Simulation summary

Calculations on delafossite LaCuO2 in R-3m with DFT-PBEsol yield a calculated minimum direct band gap of 2.419 eV.

With r2SCAN+D4, we obtain for silicon carbide (SiC) in No. 156 (-0.75% (0001) biaxial strain) a calculated minimum direct band gap of 2.626 eV. When unstrained SiC (3C, F-43m) is measured, the smallest direct gap is 6.0 eV (298 K).

Calculations on GaAl3N4 in R-3m with DFT (LDA) yield a calculated minimum direct band gap of 3.685 eV. Experimentally, Al0.75Ga0.25N (alloy, wurtzite, P63mc) has a band gap of 5.25 eV (film, 300 K, deep-UV photoluminescence).

With PBE0@PBE, we obtain for SrB₂SnO₆ in No. 148 (at the lattice parameters of CaB₂SnO₆) a calculated minimum direct band gap of 7.591 eV.

With HSE06@PBE, we obtain for B1 magnesium sulfide a calculated minimum direct band gap of 4.953 eV.

Calculations on Sr₂ZnN₂ in No. 139 (+0.75% (001) biaxial strain) with HSE06@PBE yield a calculated minimum direct band gap of 1.762 eV.

Calculations on elpasolite cesium silver antimony chloride (at 4 GPa) with MS2 yield a calculated minimum direct band gap of 2.439 eV.

With DFT-PBEsol, we obtain for zinc-blende BeSe in F-43m (+2.4% uniaxial strain along [110], other dimensions held) a calculated minimum direct band gap of 4.004 eV. In experiments on unstrained BeSe (zincblende, F-43m), the smallest direct gap is 5.5 eV (direct gap at zone centre).